PbGe3Te12 (space group I4/mmm) by SG4 → mean atomic volume 29.2 Å³ per atom
Ga3BP2Sb2 (space group Cm) by PBEsol → mean atomic volume 21.5 Å³ per atom
bismuth selenide (Bi2Se3) (space group P-3m1) by PET-MAD-S 1.6+D3(BJ) (machine-learned potential) → mean atomic volume 29.3 Å³ per atom [experiment: Bi2Se3 (R-3m): volume = 28.38 Å³/atom (diffraction)]
Zn3Ni2PtZr3 (space group P-62m) by PBEsol → mean atomic volume 15.8 Å³ per atom
Cd2ZnLi3Rb3S6 (space group F222) by HSE06 → mean atomic volume 23.8 Å³ per atom
Cs3Ag2Cl3IBr (space group I-4m2) by HSE06 → mean atomic volume 39.9 Å³ per atom
Cd2Rb2OS2 (space group P-1) by HSE06 → mean atomic volume 25.8 Å³ per atom
Cd3MgB8 (space group P6/mmm) by r2SCAN → mean atomic volume 10.7 Å³ per atom
AuCoLa2C (space group P4/mmm) by HSE06 → mean atomic volume 20.8 Å³ per atom
Cu2MgSiSe3Te (space group Cm) by HSE06 → mean atomic volume 23.6 Å³ per atom
PdMoV2 (space group P4/mmm) by PET-OMAD-S (machine-learned potential) → mean atomic volume 14.0 Å³ per atom
Ag3CuSi2Se6 (space group P1) by r2SCAN → mean atomic volume 23.4 Å³ per atom
In2ZnCu2SeS4 (space group Cm) by r2SCAN → mean atomic volume 21.5 Å³ per atom
ZrTl2Se3 (space group P2_1/m) by r2SCAN → mean atomic volume 28.9 Å³ per atom
Pt5PdNi6 (space group Immm) by EAM (force field) → mean atomic volume 12.7 Å³ per atom
Au2Ta3 (space group I4/mmm) by r2SCAN → mean atomic volume 17.6 Å³ per atom
In6AuNi2Pd (space group Pm) by r2SCAN → mean atomic volume 19.4 Å³ per atom
Ni4Ti2Hf2SiGe3 (space group Cm) by SevenNet-l3i5 (machine-learned potential) → mean atomic volume 15.7 Å³ per atom
Au3Pd3Sc (space group R-3) by r2SCAN → mean atomic volume 16.6 Å³ per atom
wolframite-type scandium tantalate (space group P2/c) by HSE06 → mean atomic volume 11.7 Å³ per atom
ruthenium(III) iodide (RuI3) (space group R-3) by rVV10 → mean atomic volume 32.6 Å³ per atom
Tl2MnCl6 (space group Fm-3m) by r2SCAN → mean atomic volume 25.5 Å³ per atom
ZnRh4Sc2Ge (space group C2/m) by PET-OMat-S (machine-learned potential) → mean atomic volume 15.1 Å³ per atom
GaIn3Al4N8 (space group Cm) by SevenNet-l3i5+D3(BJ) (machine-learned potential) → mean atomic volume 12.4 Å³ per atom
Sn2Zn2Ca (space group Fmmm) by PBEsol (remark: doubtful: it relaxed to a cell whose proportions differ from the given one's by over 8%) → mean atomic volume 22.8 Å³ per atom
Fe2NbTi3 (space group P4/mmm) by MACE-MPA-0 (machine-learned potential) → mean atomic volume 14.5 Å³ per atom
V2AuS4 (space group Imm2) by PBEsol → mean atomic volume 18.2 Å³ per atom
BiCo3La3 (space group P6_3/m) by r2SCAN → mean atomic volume 25.5 Å³ per atom
CuIr (space group C2/m) by r2SCAN → mean atomic volume 13.1 Å³ per atom
SnNbS3Se (space group Pm) by rVV10 → mean atomic volume 23.7 Å³ per atom
K2NiF4-type dicalcium silicate (space group I4/mmm) by SevenNet-l3i5 (machine-learned potential) → mean atomic volume 10.9 Å³ per atom [experiment: Ca2SiO4 (P21/c): volume = 12.32 Å³/atom (diffraction)]
Ga5PAs4 (space group Imm2) by PBEsol → mean atomic volume 22.1 Å³ per atom